Simulation summary

Within r²SCAN, FePd12Bi3 in P4/mmm is found to have a volume per atom of 16.5 Å³ per atom.

Within r2SCAN+U, triclinic LiMn₂(PO₄)₂·2H₂O in P1 is found to have a volume per atom of 9.9 Å³ per atom.

cubic SnRh₃ in Pm3̄m was studied in r²SCAN, where its volume per atom equals 15.1 Å³ per atom.

hexagonal Co₃Ti₂Ge in P6₃/mmc was studied in r²SCAN, where its volume per atom equals 12.5 Å³ per atom.

monoclinic Au₂Pt₈Ni in C2/m was studied in r²SCAN, where its volume per atom equals 15.4 Å³ per atom.

Within r²SCAN, hexagonal Co₇Ce₂B₃ in P6/mmm is found to have a volume per atom of 11.7 Å³ per atom. Measurements on Co7Ce2B3 (P6/mmm) find a volume of 11.88 Å³/atom (diffraction).

tetragonal UCs₂Se₂Br₂ in I4/mmm was studied in r2SCAN+rVV10, where its volume per atom equals 39.4 Å³ per atom.

Within r2SCAN+rVV10, C19H18O3 in Cc is found to have a volume per atom of 8.9 Å³ per atom.